Computed values

Within GGA-PBEsol, niobium pentoxide (I4/mmm) is found to have a volume of 19 Å³ per atom. Measurements on Nb2O5 (C2/c) find a volume of 11.91 Å³/atom (diffraction).
Ru5Ni3 (Pmm2) (-2.4% biaxial strain in the (001) plane) was studied in PET-OMat-S (machine-learned potential), where its volume equals 12 Å³ per atom.
cadmium chloride (R-3m) (+1.5% [1-100] uniaxial strain) was studied in DFT-LDA, where its volume equals 23 Å³ per atom. Measurements on unstrained CdCl2 (R-3m) find a volume of 24.94 Å³/atom (diffraction).
Ba2CeCrS6 (P4/mmm) was studied in PET-OMat-S (machine-learned potential), where its volume equals 26 Å³ per atom.
Within MACE-MPA-0 (machine-learned potential), ScHfCu2 (P4/mmm) (-0.5% uniaxial strain along [100]) is found to have a volume of 17 Å³ per atom.
CoAgIn5Sn (P4mm) (under 1.5 GPa) was studied in SevenNet-0 (machine-learned potential), where its volume equals 22 Å³ per atom.
Within PET-OMat-S (machine-learned potential), Hf2CSi (Pmmn) is found to have a volume of 16 Å³ per atom.
Ti4CN3 (Cmmm) (-1% biaxial strain parallel to (100)) was studied in GGA-PBE, where its volume equals 10 Å³ per atom.
Within CHGNet 0.3.0 (machine-learned potential), MnZn3 (P6_3/mmc) (-1% [1-100] uniaxial strain) is found to have a volume of 14 Å³ per atom. In experiments on unstrained MnZn3 (Pm-3m), the volume is 14.38 Å³/atom (diffraction).
Within DFT-LDA, Ge2OS (P-4m2) is found to have a volume of 17 Å³ per atom.
Within PET-OMat-S (machine-learned potential), NiGa2Se4 (I-42m) is found to have a volume of 24 Å³ per atom.
Within GGA-PBE, α-Sn (Fd-3m) is found to have a volume of 37 Å³ per atom. In the lab, it shows a volume of 34.19 Å³/atom (diffraction).